Task: estimate the DFT (r2SCAN) result for Zr2N2O (I4/mmm, tetragonal) (+0.8% biaxial strain in the (001) plane).
Answer: strain perpendicular to the (001) plane -0.744 %

Q: What does HISS+SOC give for the Hf-Ru-In compound Hf3RuIn2 (P4/mmm, tetragonal)?
A: The density of states N(E) averaged over approximately EF ± 0.2 eV is 0.488 states/eV per atom.

Task: estimate the DFT (r2SCAN) result for SnZn2Ag4GeS8 (P1, triclinic).
Answer: theoretical VBM–CBM gap 1.31 eV

Q: What does HSE03 give for the Nb-Ni-Ga compound Nb6NiGa (Pm-3, cubic)?
A: The V/N is 16.6 Å3/atom.

Q: What does MACE-MPA-0+D3(BJ) (machine-learned potential) give for NaK3Se4O10 (Pm, monoclinic)?
A: The lowest optical phonon frequency at Γ (imaginary shown as negative) is -88.46 cm⁻¹.

Task: estimate the hybrid DFT (HSE06) result for the Ni-Pt-Cu compound NiPt3Cu8 (P-3m1, trigonal).
Answer: density of states N(E) averaged over approximately EF ± 0.4 eV 0.302 states/eV per atom

Q: What does PET-OMat-S (machine-learned potential) give for the iron niobium fluoride FeNbF6 (Fm-3m, cubic) (-1% biaxial strain in the (001) plane)?
A: The V/N is 16.8 Å3/atom.
Experimentally, unstrained FeNbF6 (R-3) has a volume of 14.85 Å³/atom (diffraction).

Task: estimate the DFT (r2SCAN) result for PbSnMg2PAs3 (P1, triclinic).
Answer: mean Pb–neighbor distance (4 nearest neighbors) 2.691 Å

Q: What does hybrid DFT (HSE06) give for the Pd-Cu compound PdCu3 (I4/mmm, tetragonal) (remark: doubtful: it includes the strain energy of another functional's geometry)?
A: The heat of formation is -0.15 eV atom⁻¹.

Task: estimate the DFT (PBEsol) result for Cd3MgS2Se2 (R-3m, rhombohedral).
Answer: density of states N(E) averaged over approximately EF ± 0.2 eV 0.067 states/eV per atom

Q: What does DFT (PBEsol) give for Ba4Ag2AsP (P2/m)?
A: The lowest optical phonon frequency at Γ (imaginary shown as negative) is 25.68 cm⁻¹.

Task: estimate the AM05 result for ZrSi2CGe2 (Imm2, orthorhombic) (+1.5% biaxial strain in the (100) plane).
Answer: theoretical VBM–CBM gap 0.00 eV

Q: What does r²SCAN+rVV10 give for NiFePt2Ca4N2 (I4/mmm, tetragonal) (+1.6% biaxial strain in the (001) plane)?
A: The net magnetic moment μ is 0.20 μB per atom.

Q: What does DFT (r2SCAN) give for zinc-blende magnesium selenide (F-43m, cubic) (+2.4% biaxial strain in the (111) plane, other dimensions held)?
A: The mean nearest-neighbour distance is 2.599 Å, the shortest Mg–neighbor distance in the first coordination shell is 2.599 Å and the maximum first-shell Mg–neighbour separation r_max is 2.618 Å.

Task: estimate the hybrid DFT (HSE06) result for the zirconium vanadium carbide Zr4V2C3 (P31m, trigonal).
Answer: V/N 14.8 Å3/atom

Task: estimate the DFT (PBEsol) result for BaMnGe (P4/nmm) (-3% biaxial strain in the (100) plane, other dimensions held) (remark: doubtful: this method may have relaxed the cell to another structure than the given one; without LO-TO splitting).
Answer: highest-frequency Γ mode without LO–TO splitting 284 cm⁻¹

Q: What does MACE-MPA-0 (machine-learned potential) give for K2TaNbO6 (Imm2)?
A: The V/N is 13.4 Å3/atom.

Task: estimate the r²SCAN+SOC result for the Ag-Cd-Sn compound AgCdSn (I4mm, tetragonal).
Answer: density of states N(E) averaged over approximately EF ± 0.2 eV 0.369 states/eV per atom

Task: estimate the DFT (r2SCAN) result for NaBa2AgBr6 (R3) (at 1 GPa).
Answer: unit-cell parameter a 7.789 Å, c lattice constant 18.68 Å, crystallographic density Dx 4.493 g/cm^3, mean nearest-neighbour distance 2.888 Å, shortest Ag–neighbor distance in the first coordination shell 2.801 Å and maximum first-shell Ag–neighbour separation r_max 2.898 Å

Q: What does DFT (r2SCAN) give for the niobium rhodium tin antimonide Nb4Rh4Sn3Sb (P-43m, cubic)?
A: The heat of formation is -0.55 eV atom⁻¹.

Q: What does hybrid DFT (HSE06) give for Sr2CdO3 (I4/mmm) (at 4 GPa)?
A: The theoretical lowest direct band-gap energy E_dir is 3.447 eV.

Task: estimate the DFT (r2SCAN) result for In3GaNSb3 (Pm).
Answer: heat of formation 0.04 eV atom⁻¹

Q: What does hybrid DFT (HSE06) give for the Sc-Li-Al compound Sc3LiAl2 (P4/mmm, tetragonal)?
A: The V/N is 19.9 Å3/atom.

Q: What does rVV10 give for Ti2SSe3 (Pm, monoclinic)?
A: The lowest optical phonon frequency at Γ (imaginary shown as negative) is -73.28 cm⁻¹.